[harmonic transition-state theory on r²SCAN+rVV10//rev-vdW-DF2] elementary step CH3CHCH2* + * → CH2CHCH2* + H* on Ir(111) (remark: the same calculation in rev-vdW-DF2 missed its lab check on barriers): 200 °C forward rate constant, log10(k/s⁻¹) = 9.1, 300 °C forward rate constant, log10(k/s⁻¹) = 9.7, 400 °C forward rate constant, log10(k/s⁻¹) = 10.2, log10 of the reverse rate coefficient in s⁻¹ per surface site at 300 °C, for unit coverages of the reacting species = 4.1, log10 of the reactive sticking coefficient at 300 °C = 0.0
[DD-r²SCAN] diamond cubic Si [Fd-3m], Pd on Si's site, net spin 0 μB at charge +2 and 1 μB at charge +1 (remark: such values missed their lab check): ΔE_rel at q = +2, initial geometry q = +1 = 0.12 eV, Huang–Rhys factor in charge state +2, starting from the geometry of charge state +1 = 7.5, effective vibrational energy ħΩ of the charge +2 state along the +2/+1 configuration coordinate = 15 meV, ΔE_rel at q = +1, initial geometry q = +2 = 0.13 eV, Huang–Rhys factor in charge state +1, starting from the geometry of charge state +2 = 8.1, effective vibrational energy ħΩ of the charge +1 state along the +2/+1 configuration coordinate = 16 meV
[detailed balance with unit sticking on optB88-vdW//rev-vdW-DF2] cyclo[CH2CH2CH2CHCH] on Ru/Si-terminated CsCl-type RuSi(110) (remark: the same calculation in rev-vdW-DF2 missed its lab check on binding energies): desorption rate constant at 200 °C, log10(k/s⁻¹) = 7.4, desorption rate constant at 300 °C, log10(k/s⁻¹) = 9.2, desorption rate constant at 400 °C, log10(k/s⁻¹) = 10.4
[transition-state theory on rev-vdW-DF2//r²SCAN+rVV10] amorphous SiO2 with 4.1 OH/nm², reaction O-H* + Hf(MeCp)2Me(OMe) → O-Hf(MeCp)2Me* + MeOH (Hf(MeCp)2Me(OMe) = methoxo(methyl)bis(methylcyclopentadienyl)hafnium) at a full inhibitor layer of (dimethylamino)trimethylsilane (bound by SiMe3(NMe2) + H* → SiC3H9* + C2H7N; 2.8 per nm²), 1.45 nm² slab cell, gas phase at 10 Pa (remark: not checked against measurements; a higher saddle may lie on the way; a spectator ligand has slipped on or left its metal; one patch of a glass that a learned potential made; the slab has a lower form; with estimated vibrations): lg(k_rev/s⁻¹), T = 250 °C = 11.7
[r2SCAN] H_O (one H on an O site) in amorphous InGaZnO4, per-site values, averaged (remark: a learned potential made the glass; not checked against measurements; the RPA puts such levels lower in energy; leaves out sites that trap nothing, so probably too deep for the whole film; some of its traps are shallow in r2SCAN, and may ionise in a larger cell): (+/−) level's depth below the conduction band minimum = -1.00 eV, CTL (+1/-1) depth from the CBM, including any downhill hop at each charge = -1.06 eV
[r²SCAN-D4//ωB97X-D3(BJ)] the gas-phase dissociative ionization e⁻ + PdCp(NH2) → PdCp⁺ + NH2 + 2 e⁻ (remark: not checked against measurements): thermodynamic threshold energy at 0 K = 9.19 eV
[r²SCAN-D4//ωB97X-D3(BJ)] gas-phase ion-pair formation e⁻ + LaCl2(OMe) → LaCl(OMe)⁺ + Cl⁻ + e⁻ (remark: not checked against measurements): thermodynamic threshold energy at 0 K = 7.00 eV
[PBEsol] anatase TiO2 co-doped with 1 Y on Ti and 1 Cl on O sites per 8 formula units, energetically most favorable arrangement found, stress-free cell (P1), referred to ideal anatase axes with a ≤ b, mechanically clamped single-domain response at 0 K (remark: the same calculation in r2SCAN+rVV10 missed its lab check; a very soft mode makes the permittivity uncertain along one axis; functionals disagree over twofold along one direction; functionals give different space groups; the cell is polar, so this may be a frozen ferroelectric's response): mean zero-frequency dielectric permittivity ε(0) = 61.2, static κ along the a axis = 42.8, static permittivity in the b direction = 111, static εr along c = 30.0
[r²SCAN-D4//ωB97X-D3(BJ)] gas-phase dissociative ionization e⁻ + SiH2(NHMe2) → SiH(NHMe2) + H⁺ + 2 e⁻ (remark: not checked against measurements): thermodynamic threshold energy at 0 K = 16.80 eV
[PBEsol on r²SCAN geometries] Ta2C [P-3m1], Mo substituting for Ta (Mo_Ta) (remark: not checked against measurements): Mo impurity formation energy, referenced to bulk Mo and bulk Ta = 0.74 eV
[HSE06+rVV10 on r²SCAN+rVV10 geometries] Ni adatom on porous free-standing graphene lacking one six-atom ring, with 6 in-plane O atoms taking the place of the rim atoms (remark: the same calculation in r2SCAN+rVV10 missed its lab check; the saddle is unconfirmed): transition-state energy for penetration relative to the free atom = -0.09 eV, ΔETS for passing through the sheet (ref. adatom on pristine sheet) = 0.48 eV
[HSE06] β-Ga2O3 [C2/m], Os on Ga's site, in its lowest form at each charge (remark: the supercell may bias an open shell's anisotropy; not checked against measurements): strain derivative of the defect formation energy, dE_f/dε, for biaxial tension in the (001) plane, q = +2, EF at the VBM = -52 meV/%, ∂E_form/∂ε for [100] uniaxial loading with free lateral relaxation, tensile strain positive, charge +2, Fermi energy at the VBM = 9 meV/%
[binary-encounter-Bethe (BEB) theory on Hartree-Fock orbitals with an ωB97M-V threshold] gaseous WOBr, name: bromooxotungsten (remark: not checked against measurements; Hartree-Fock's electronic state may differ from DFT's): electron-impact total ionization cross section (TICS) at 70 eV = 9.54 Å², electron-impact total ionization cross section (TICS) at 100 eV = 9.25 Å², electron-impact total ionization cross section (TICS) at 200 eV = 7.36 Å², electron-impact total ionization cross section (TICS) at 500 eV = 4.34 Å², electron-impact total ionization cross section (TICS) at 1000 eV = 2.64 Å²
[r2SCAN] amorphous In-Ga-Zn-O (In:Ga:Zn = 2:2:1), O atom (bonded to 3 In; 2.81 Å from the defect) at interstitial H (charge -1; as a hydroxyl; nearest metals Ga at 2.7 Å, Zn at 2.7 Å, In at 2.9 Å, In at 2.9 Å and In at 3.1 Å) (remark: not checked against measurements; a learned potential made the glass; metals trap two of the electrons, and in HSE06 such forms are almost never as stable as charge +1; without the cell's charged background, about 0.2 eV higher per unit of positive charge; with the core hole its sign may differ): initial-state contribution to the O 1s binding energy shift from the average over O atoms in the defect-free film = -0.37 eV, initial-state O 1s core-level binding energy shift relative to the same atom in the defect-free structure = 0.08 eV
[rev-vdW-DF2] H2 adsorbate on Al-terminated RuAl(100) bearing 14.9 F atoms nm⁻², supercell area of 1.07 nm² (remark: the surface itself rearranges): hydrogen–hydrogen bond length in the adsorbate = 0.75 Å
[RPA@PBEsol//rev-vdW-DF2] MnP-type IrSi (remark: not checked against measurements): formation energy = -0.67 eV atom⁻¹ [experimental value: formation enthalpy -128.8 kJ/mol (powder, high-temperature direct synthesis calorimetry)]
[LDA] a (100) superlattice of rutile TiO2 and ZrO2, 5 and 1 cation planes in turn, stress-free, space group P2, the ideal rutile cell's axes (remark: the same calculation in PBEsol on the r2SCAN+rVV10 structure missed its lab check; the rutile cell can't hold a distortion that may lower it; its symmetry isn't settled): ion-clamped dielectric constant in the a direction = 7.03, optical dielectric constant along the b axis = 7.09, cc component of the high-frequency dielectric tensor ε∞ = 8.23
[HSE06 on r²SCAN geometries] additional zinc atom in the amorphous Si4O5N2 matrix, averaged over cells with only the lowest-energy site of each counted (remark: not checked against measurements; a learned potential made the glass; charge or spin leaves the guest in some cells): (2+/+) level relative to the valence band maximum = 2.04 eV, (+/0) level relative to the valence band maximum = 2.17 eV
[rev-vdW-DF2] CH2 adsorbed on Pt(111) (remark: this method missed its lab check): formation energy relative to CH4(g) and H2(g) = 0.74 eV
[LC-ωPBE-D3(BJ)/SMD//B3LYP-D4] reaction CH3C(O)OOH + GeHF(GeH3)2 → CH3COOH + GeF(OH)(GeH3)2 in aqueous solution, un-ionized molecules at 1 M in pure water, without explicit solvation (remark: checked against only a few measurements): Gibbs free energy of reaction at 25 °C = -380.1 kJ mol⁻¹
[HSE06 on r²SCAN+rVV10 geometries] Y/Nb co-doped orthorhombic Pbcn HfO2 with 6.25% Y and 6.25% Nb on the cation sites, cell and ions relaxed to zero stress, single Hf28Y2Nb2O64 SQS cell (remark: not checked against measurements): highest occupied electronic level measured from that of the polar Pca2_1 structure, with energies lined up at the anions = -0.36 eV, conduction-band-minimum shift from the polar Pca21 phase's value, anion-aligned = 0.15 eV
[r²SCAN on r²SCAN+rVV10 geometries] Si0.5Ge0.5(100)-(2×1) with the dangling bond of every dimer atom saturated by one H, surface Ge atom (bonded to H, Si and Ge, and to Al of the adsorbate; 0.2 Å above the adsorbate-free surface's top heavy atom) beside reacted AlMe3 (split into C2H6Al (on Ge) and CH3 (on Si)), areal coverage of 0.82 per square nanometer (remark: one random arrangement of the alloy; other products may be lower): Ge Bader charge (ground state) = -0.25 e, q_Bader(Ge) with the core hole (hole charge included) = -0.50 e
[LAK] ZrKS2 [R-3m], r²SCAN geometry (remark: the lattice has imaginary phonons at 295 K in one or more functionals): G/A (ballistic) across (0001) = 0.118 ×10¹⁵ S/m², G/A (ballistic) across (10-10) = 0.472 ×10¹⁵ S/m², G/A (ballistic) across (11-20) = 0.466 ×10¹⁵ S/m², G/A (ballistic) across (10-11) = 0.466 ×10¹⁵ S/m²
[scalar-relativistic ωB97M-V] pair of neutral Ni and Hf atoms in vacuum, lowest electronic state found, relative to the separated-atom limit (remark: not checked against measurements; lacks spin-orbit coupling, which matters here): interatomic potential energy U(r) at r = 1 Å = 130.3 eV, interatomic potential energy U(r) at r = 1.1 Å = 77.38 eV, interatomic potential energy U(r) at r = 1.2 Å = 45.68 eV, interatomic potential energy U(r) at r = 1.3 Å = 26.60 eV, interatomic potential energy U(r) at r = 1.4 Å = 15.07 eV, interatomic potential energy U(r) at r = 1.5 Å = 8.180 eV
[PBE0-D3(BJ)//ωB97X-D3(BJ)] WF6 + SiF2 → W(SiF3)F5 (insertion, gas phase) (remark: the same calculation in ωB97M-V missed its lab check on transition metals' reaction enthalpies): ΔH of reaction at 298 K = -111.3 kJ mol⁻¹
[scalar-relativistic CCSD(T)] pair of neutral Si and La atoms in vacuum, vs. Ecm, classical scattering on the repulsive part of V(r), lowest state found (remark: not checked against measurements; less sure, as one determinant describes the pair poorly): momentum-transport cross section for collisions at 100 eV = 4.62 Å², momentum-transport cross section for collisions at 300 eV = 2.65 Å²
[PBEsol ΔSCF on r²SCAN+rVV10 geometries] bare InP(110), C atom (bonded to H and 2 C) of intact adsorbed acetylacetone (enol), coverage 0.68 per nm² (remark: its lab check passed, but had no case like this; less sure, as electrons probably drifted into a level that the hole pulls down): BE(C 1s) relative to E_vac of the surface prior to adsorption (single-line experimental calibration) = 289.92 eV
[transition-state theory on rev-vdW-DF2//r²SCAN+rVV10] pristine Ru(0001), reaction Ru(cymene)(chd) → Ru(cymene)* + chd* (Ru(cymene)(chd) = (1,3-cyclohexadiene)(p-cymene)ruthenium) at a full inhibitor layer of acetylacetone (enol) (bound by Hacac → C5H7O2* + ½ H2; 2.5 per nm²), 1.57 nm² slab cell, gas phase at 10 Pa (remark: not checked against measurements; from a constrained structure, not a true saddle; its electronic state is in doubt; the final products' energy is unknown; the inhibitors move aside, over an unknown barrier; with estimated vibrations): log10 of the net rate per site in s⁻¹ at 150 °C, for this reaction in the absence of competing ones = -35.9, log10 of the net rate per site in s⁻¹ at 250 °C, for this reaction in the absence of competing ones = -29.6, log10 of the net rate per site in s⁻¹ at 350 °C, for this reaction in the absence of competing ones = -25.3
[r2SCAN] LiNbO3-type TaLiO3, Mg substituting for Ta (Mg_Ta) (remark: this charge state isn't settled): nearest-neighbour Mg–O distance, charge state +3 = 1.90 Å, distance of the Mg atom from the lattice site, charge +3 = 0.38 Å, nearest-neighbour Mg–O distance, charge state +1 = 1.88 Å, distance of the Mg atom from the lattice site, charge +1 = 0.54 Å, nearest-neighbour Mg–O distance, charge state 0 = 1.90 Å, distance of the Mg atom from the lattice site, charge 0 = 0.45 Å
[PBE0-D3(BJ)] gas-phase reaction ZnH(NEtMe) → ZnH(NHMe) + C2H4 (remark: not checked against measurements): enthalpy of activation at 298 K (one step) = 260.8 kJ mol⁻¹, ΔS^‡ for one step at 298 K, 1 bar = 0 J/(mol K)
[PBEsol + Boltzmann transport] (100) face of face-centered cubic rhodium with a periodic array of oxygen adatoms (one per primitive surface mesh), minimal surface repeat unit (remark: the same calculation in r2SCAN missed its lab check; the layer's order was imposed; the layer has no moiré or disorder to scatter from): diffusivity of surface scattering, 1 - p (0 if perfectly specular) = 0.339, thickness-normalised excess resistivity Δρ·d for one surface of a thick film = 2.27 μΩ cm nm
[r2SCAN] 4H-SiC, Mn substituting for Si (Mn_Si), quasicubic silicon position in the 4H lattice, net charge +1, spin magnetic moment 2 μB: nearest-neighbor Mn–C distance (4 C atoms) = 1.91 Å, Mn–C bond-stretching stiffness for each of the 4 C atoms closest to Mn = 10.1 eV/Å²